First-principles data

cubic PbHfO3 (Pm-3m) was studied in GGA-PBEsol, where its computed band gap E_g equals 2.40 eV. Measurements on PbHfO3 (perovskite, Pbam) find a band gap of 3.4 eV (optical measurement).
Within PBE+D3, ordered Mg0.5Zn0.5O (P3m1) is found to have a computed band gap E_g of 1.79 eV. When Mg0.5Zn0.5O (alloy) is measured, the band gap is 4.5 eV (film).
Within HSE06@PBE, GaB3N3As (Pmm2) is found to have a computed band gap E_g of 1.42 eV.
TiNbO4 (Cmmm) was studied in LAK, where its near-Fermi-level density of states (DOS, window half-width ≈ 0.2 eV) equals 0.556 states/eV per atom.
Within r2SCAN+rVV10, TiTa2W2Cr (C2/m) (+1.2% strain applied along the [100] axis) is found to have a near-Fermi-level density of states (DOS, window half-width ≈ 0.2 eV) of 0.393 states/eV per atom.
Within PET-OMat-S (machine-learned potential), AgCuAl2 (Fm-3m) is found to have a C11 of 84.33 GPa, a C12 of 107.3 GPa and a C44 of 17.79 GPa.
Within LDA, TaVTe8 (P422) ((110) biaxial strain, ε = +3.6%) is found to have a near-Fermi-level density of states (DOS, window half-width ≈ 0.2 eV) of 0.370 states/eV per atom, a spin polarisation near the Fermi level of 8.57 % and a highest spin moment of any atom of 0.395 Bohr magnetons.
Within GGA-PBEsol, ordered Hf0.5Zr0.5O2 (Pc) ((001) biaxial strain, ε = -3%) is found to have a strain energy per atom of 31.73 meV/atom and an average of the two in-plane principal stresses (tension taken as positive) of -15.52 GPa.
A 2D form of ordered TiS0.5Se1.5 (+0.75% in-plane uniaxial strain perpendicular to the shortest lattice vector) was studied in GGA-PBEsol, where its work function φ equals 5.39 eV.
Within LDA, AgP2SbSe6 (C2) (remark: doubtful) is found to have an electron band mass of 0.24 m₀.
TaCo2 (Fd-3m) (ε_biax = +1% in the (111) plane, all other strains zero) was studied in r²SCAN, where its computed band gap E_g equals 0.00 eV.
A 2D form of Sb2S3 (diantimony trisulfide) was studied in LDA, where its CBM depth below vacuum equals 5.28 eV.
YSc (P-6m2) ((0001) biaxial strain, ε = +1.2%) was studied in PBEsol+SOC (remark: doubtful), where its average band velocity magnitude at E_F equals 2.439 10⁵ m/s.
ordered Hf0.25Zr0.25Ti0.5S2 (P422) was studied in GGA-PBEsol (remark: doubtful: the gap is so narrow that the bands may be crossed or inverted), where its computed smallest direct gap equals 0.056 eV.
Within LDA, Sr3HfMn2O9 (P4mm) ((001) biaxial strain, ε = -0.75%) is found to have a near-Fermi-level density of states (DOS, window half-width ≈ 0.4 eV) of 0.375 states/eV per atom and a highest spin moment of any atom of 2.571 Bohr magnetons.
Within mBJ, HfGe2SiO8 (C2) is found to have an electron band mass of 0.85 m₀.